DFT results

Within vdW-DF-cx, TiNiSb [F-43m] is found to have a net moment of 0.00 μB/atom.
CaMn₂O₄ [Pbcm, no. 57] was studied in rVV10, where its longitudinal speed of sound equals 6.56 km/s, its transverse speed of sound equals 3.81 km/s and its Debye temperature equals 558 K.
calcium magnesium orthosilicate olivine was studied in SCAN, where its bulk modulus equals 112 GPa. When CaMgSiO4 (Pnma) is measured, the bulk modulus is 113 GPa (olivine, single crystal, 300 K, isothermal, K' fixed at 4, natural sample with minor Fe, high-pressure X-ray diffraction).
Within r2SCAN+D4, iridarsenite (iridium diarsenide) is found to have a theoretical band gap of 0.92 eV. In experiments on it, the optical gap is 1.0 eV (298 K, approximate).
TlInP₂Se₆ [P-1, no. 2] was studied in PBE+D3 (remark: D3 may have made this false), where its theoretical least direct gap equals 1.48 eV.
Within PBEsol, Ba₂In₂Se₅ [Pbca, no. 61] is found to have a lattice constant a of 12.217 Å, a lattice constant b of 13.531 Å and a lattice constant c of 13.102 Å. Experiment gives it a = 12.225, b = 13.657, c = 13.182 Å (diffraction, on the paper's own axes).
CaZn2N2 [P-3m1] was studied in PBE+D3, where its energy of formation equals -0.47 eV/atom.
Within r2SCAN+D3, MnP-type nickel monosilicide is found to have an elastic constant C33 of 257 GPa, an elastic constant C44 of 127 GPa and an elastic constant C66 of 149 GPa.
Within HSE06, alpha-bismuth triborate [C2, no. 5] is found to have an elastic constant C33 of 128 GPa, an elastic constant C44 of 9.8 GPa and an elastic constant C66 of 70.8 GPa.
BaY₂ZnO₅ [Pnma, no. 62] was studied in BLYP (remark: of the electrons alone, at long wavelengths), where its refractive index equals 2.10 and its birefringence equals 0.0228.
RbCaF₃ (rubidium calcium fluoride) [Pm-3m, no. 221] was studied in AM05, where its volume equals 17.9 Å³/atom. In experiments on it, the volume is 17.56 Å³/atom (diffraction).
Within r2SCAN0, Ba₃InS₄Cl [I4/mcm, no. 140] is found to have a volume of 28.2 Å³/atom. Measurements on it find a volume of 27.93 Å³/atom (296 K, diffraction).
TiCoSn [F-43m] was studied in BLYP, where its net moment equals 0.26 μB/atom. In experiments on it, the saturation moment per atom is 0.119 μB (C1_b half-Heusler).
LBO (lithium triborate) [Pna2₁, no. 33] was studied in revPBE (remark: it relaxed far from the starting structure), where its theoretical least direct gap equals 6.47 eV. Experiment gives it an optical gap of 8.0 eV (single crystal, absorption edge at 155 nm).
rock-salt rubidium hydride was studied in B3LYP, where its theoretical band gap equals 4.40 eV. In experiments on it, the band gap is 4.91 eV (powder, optical transmission).
Within r2SCAN, Cu2Sb-type dimanganese antimonide is found to have a spin moment of Mn of 4.24 μB. When it is measured, the ordered moment is 3.87 μB (Cu2Sb type, for Mn, Mn II site).